Formula; Symmetry; lab value; Method; Result
KAuS2; P4/mbm; -; SevenNet-0 (machine-learned potential); "Hill-averaged shear modulus G_H 7.22 GPa; Young's modulus (Voigt–Reuss–Hill average) 18.93 GPa; elastic modulus C11 23.90 GPa; elastic modulus C12 11.55 GPa; elastic modulus C13 6.43 GPa; elastic modulus C33 61.73 GPa"
TiAuIn2; P4/mmm; -; MACE-MPA-0 (machine-learned potential); "Hill-averaged shear modulus G_H 36.42 GPa; Young's modulus (Voigt–Reuss–Hill average) 96.13 GPa; elastic modulus C11 127.0 GPa; elastic modulus C12 59.05 GPa; elastic modulus C13 74.48 GPa; elastic modulus C33 132.9 GPa"
In7As4Sb3; R3m; -; PET-OMat-S+D3(BJ) (machine-learned potential); "Hill-averaged shear modulus G_H 19.32 GPa; Young's modulus (Voigt–Reuss–Hill average) 50.98 GPa; elastic modulus C11 77.69 GPa; elastic modulus C12 34.49 GPa; elastic modulus C13 28.20 GPa; elastic modulus C33 86.25 GPa"
ordered Mg2Ge0.5Sn0.5; R-3m; -; PET-OMAD-S (machine-learned potential); "Hill-averaged shear modulus G_H 28.51 GPa; Young's modulus (Voigt–Reuss–Hill average) 70.68 GPa; elastic modulus C11 80.85 GPa; elastic modulus C12 29.18 GPa; elastic modulus C13 24.89 GPa; elastic modulus C33 87.84 GPa"
Ta4AuSiC2; P-6m2; -; PET-MAD-S 1.6 (machine-learned potential); "Hill-averaged shear modulus G_H 86.77 GPa; Young's modulus (Voigt–Reuss–Hill average) 228.7 GPa; elastic modulus C11 288.2 GPa; elastic modulus C12 125.8 GPa; elastic modulus C13 186.6 GPa; elastic modulus C33 354.1 GPa"
RhPtZnGa; Pmmm; -; PET-MAD-S 1.6 (machine-learned potential); "Hill-averaged shear modulus G_H 63.96 GPa; Young's modulus (Voigt–Reuss–Hill average) 171.3 GPa; Hill-averaged Poisson ratio 0.339; v_L (polycrystal) 4.500 km/s; S-wave velocity of the polycrystalline material 2.223 km/s; elastic Debye temperature θ_D 309.1 K"
BeNbOsGa; F-43m; -; PBEsol; "Hill-averaged shear modulus G_H 36.54 GPa; Young's modulus (Voigt–Reuss–Hill average) 103.7 GPa; elastic modulus C11 221.5 GPa; elastic modulus C12 211.8 GPa; elastic modulus C44 99.60 GPa"
ordered Hg0.2Zn0.8Te0.2S0.8; P1; -; PET-OMAD-S (machine-learned potential); "Hill-averaged shear modulus G_H 27.44 GPa; Young's modulus (Voigt–Reuss–Hill average) 72.19 GPa; maximum phonon frequency at Γ (simulation cell) 316.3 cm^-1; ΔE_mix vs. I-4 HgZn4S5 and I-4 HgZn4Te5 23.09 meV per atom; Hill-averaged Poisson ratio 0.315; v_L (polycrystal) 4.312 km/s"
ordered Rb0.75K0.25H; Cmmm; -; LDA; "Hill-averaged shear modulus G_H 9.12 GPa; Young's modulus (Voigt–Reuss–Hill average) 23.52 GPa; Hill-averaged Poisson ratio 0.289; v_L (polycrystal) 3.332 km/s; S-wave velocity of the polycrystalline material 1.814 km/s; elastic Debye temperature θ_D 213.6 K"
rock-salt BaO; Fm-3m; shear modulus 35.37 GPa (rock salt, 298 K, adiabatic, Hill average of single-crystal constants, ultrasonic pulse), C11 125.7 GPa (single crystal, 293 K, ultrasonic), C12 48.1 GPa (single crystal, 293 K, ultrasonic), C44 33.7 GPa (experimental value quoted from Madelung's handbook); r2SCAN; "Hill-averaged shear modulus G_H 37.31 GPa; Young's modulus (Voigt–Reuss–Hill average) 96.19 GPa; elastic modulus C11 132.0 GPa; elastic modulus C12 48.01 GPa; elastic modulus C44 34.48 GPa; maximum phonon frequency at Γ (simulation cell) 189.8 cm^-1"
Cd2Y6Ga3Si; I4mm; -; SevenNet-l3i5 (machine-learned potential); "Hill-averaged shear modulus G_H 14.63 GPa; Young's modulus (Voigt–Reuss–Hill average) 40.74 GPa; elastic modulus C11 91.02 GPa; elastic modulus C12 37.66 GPa; elastic modulus C13 60.00 GPa; elastic modulus C33 70.33 GPa"
In2GaPSb2; P-4m2; -; PET-OMat-S (machine-learned potential); "Hill-averaged shear modulus G_H 24.77 GPa; Young's modulus (Voigt–Reuss–Hill average) 62.85 GPa; elastic modulus C11 85.03 GPa; elastic modulus C12 17.73 GPa; elastic modulus C13 33.87 GPa; elastic modulus C33 66.77 GPa"